Simulation summary

- hexagonal ZrO (P-62m): SCAN+rVV10 mean atomic volume 13 Å³/atom [experiment: ZrO (Fm-3m): volume = 12.33 Å³/atom (diffraction)]
- Cr12PdRh3 (Fm-3, no. 202): PET-OMat-S (machine-learned potential) mean atomic volume 12 Å³/atom
- Sc4Ni4Ga3Si (P2/m, no. 10): DFT (PBEsol) mean atomic volume 15 Å³/atom
- SiGe (Cm): DFT (r2SCAN) mean atomic volume 21 Å³/atom
- Fe2Sc4Si3Ge (Cm, no. 8): DFT (PBEsol) mean atomic volume 16 Å³/atom
- Cd3ZnS3Se (Cm, no. 8): SevenNet-l3i5+D3(BJ) (machine-learned potential) mean atomic volume 25 Å³/atom
- Ti3Cu2AgS8 (R-3m, no. 166): DFT (PBEsol) mean atomic volume 18 Å³/atom
- V2Se5 (Pmmn): r2SCAN+D3(BJ) mean atomic volume 28 Å³/atom
- BaSrLa2Cu2S6 (Amm2, no. 38): PET-OMat-S+D3(BJ) (machine-learned potential) mean atomic volume 24 Å³/atom
- Ti8In2N4SeS (Imm2, no. 44): DFT (r2SCAN) mean atomic volume 14 Å³/atom
- W2Mo2Co (Cm, no. 8): DFT (PBEsol) mean atomic volume 15 Å³/atom
- Mg2Zn3S3Te2 (R3m, no. 160): DFT (r2SCAN) mean atomic volume 24 Å³/atom
- Sr3Pt (P6_322, no. 182): r2SCAN+rVV10 mean atomic volume 42 Å³/atom
- Sc2GaF9 (P-3m1, no. 164): DFT-LDA mean atomic volume 15 Å³/atom
- copper(II) oxide (CuO) (P4/nmm, no. 129): r2SCAN+D3(BJ) mean atomic volume 11 Å³/atom [experiment: CuO (C2/c): volume = 10.13 Å³/atom (diffraction)]
- K2NiCl5 (I4mm, no. 107): optPBE-vdW mean atomic volume 27 Å³/atom
- LiBiSe (P21/m): DFT (r2SCAN) mean atomic volume 27 Å³/atom
- Fe2Pd8Al (C2/m): DFT (PBEsol) mean atomic volume 14 Å³/atom
- Zr5TiIr2 (P-4m2): PET-OMat-S (machine-learned potential) mean atomic volume 19 Å³/atom
- Cd2ZnSe3 (Cmc2_1, no. 36): MACE-MPA-0 (machine-learned potential) mean atomic volume 28 Å³/atom
- Pb2MgGeSe3S (Pmm2, no. 25): DFT (PBEsol) mean atomic volume 24 Å³/atom
- Sr3MgIn (Cmcm, no. 63): DFT (r2SCAN) mean atomic volume 39 Å³/atom
- NaLi4NBr2 (R-3m, no. 166): DFT (PBEsol) mean atomic volume 16 Å³/atom
- CoNiAgAl3 (I4/mmm, no. 139): MACE-MPA-0 (machine-learned potential) mean atomic volume 13 Å³/atom
- CsRbAuCl (R3m, no. 160): DFT (r2SCAN) mean atomic volume 42 Å³/atom
- InAl2P2Sb (Imm2, no. 44): r2SCAN+D3(BJ)-ATM mean atomic volume 25 Å³/atom
- Bi2MoO6 (C2/m): DFT (PBEsol) mean atomic volume 14 Å³/atom [experiment: Bi2MoO6 (Pca21): volume = 13.62 Å³/atom (diffraction)]
- Ag6InAl (R-3): MACE-MPA-0 (machine-learned potential) mean atomic volume 19 Å³/atom
- hexagonal delafossite YCuO2: hybrid DFT (HSE06) mean atomic volume 15 Å³/atom
- FeB-type lanthanum monosilicide (Pnma, no. 62): DFT (PBEsol) mean atomic volume 25 Å³/atom [experiment: volume = 25.16 Å³/atom (diffraction)]
- FeCo2Ge (Fm-3m, no. 225): WC mean atomic volume 11 Å³/atom
- HgPtCl6 (C2/m, no. 12): PET-OMat-S+D3(BJ) (machine-learned potential) mean atomic volume 25 Å³/atom